First-principles data

formula; space group; case; method; remark; theoretical band gap [eV]; measured
Pt5Ga; P2/m, No. 10; -; DFT-HSE06; -; 0.00; -
BaCaAg2As2; P-3m1, No. 164; +2% biaxial strain in (11-20), no Poisson relaxation; DFT-HSE06; -; 0.31; -
BaMgBiF; P4/nmm; -2% biaxial strain in the (001) plane; PBE0; -; 2.25; unstrained BaMgBiF (LaOAgS-type (1111) tetragonal, P4/nmm): band gap 0.9 eV (powder, diffuse reflectance)
In5Ga2P5As2; R3m, No. 160; ε_biax = -0.75% in the (0001) plane; DFT-HSE06; -; 0.93; -
TiNb2TaC3; R3m, No. 160; -; DFT-PBEsol; -; 0.00; -
FeNiAs; P-62m, No. 189; -; DFT-PBEsol; not the ground state; 0.00; -
Cu4Zn2Al; I4/mmm, No. 139; -; vdW-DF-cx; -; 0.00; -
Rb2Na2HfTe4; C222, No. 21; fixed Cs2Na2HfTe4 cell; DFT-HSE06; -; 2.81; -
HgZn2S3; R3m, No. 160; -; mBJ; -; 1.92; -
TeSe2; R-3m, No. 166; +1% [1-100] uniaxial strain; r2SCANh; doubtful; 0.47; -
Hf2NbAl; P4/mmm, No. 123; -; DFT-PBEsol; -; 0.00; -
Au2Ca2BiSb; P-4m2, No. 115; -; WC; -; 0.00; -
Ta2NbAsB2; Amm2, No. 38; -; TM; -; 0.00; -
La2S2Te; Immm, No. 71; -; DFT-PBEsol; -; 1.93; -
Mg2Ga3AlO8; R3m, No. 160; ε_biax = -0.75% in the (0001) plane; DFT-HSE06; -; 5.06; -
Sr2SnO2SeS; Cm; +0.5% biaxial strain in the (100) plane; r2SCAN+SOC; -; 2.56; -
Ag2InBS4; I-4, No. 82; -; GW (G₀W₀@r2SCAN); -; 2.08; -
CaRhSi5; P4/mmm, No. 123; -; PBEsol+DMFT; -; 0.00; -
TiAuAl2; P4/mmm; -; WC; -; 0.00; -
BaPtO3; Cmcm; -; DFT-HSE06; -; 2.48; -
Hg5SeTe4; I-4m2, No. 119; -; DFT (LDA); -; 0.00; -
sodium tin tribromide (NaSnBr3); Cmc21, No. 36; +1.5% biaxial strain in (010), no Poisson relaxation; LC-ωPBE; -; 7.39; -
ditantalum silicide (Ta2Si); P-3m1, No. 164; -3% biaxial strain in (10-10), no Poisson relaxation; HISS; -; 0.00; unstrained Ta2Si (I4/mcm): band gap 0 eV (metallic, no gap)
calcium metagermanate (CaGeO3); Cmcm, No. 63; -; AM05; -; 2.80; -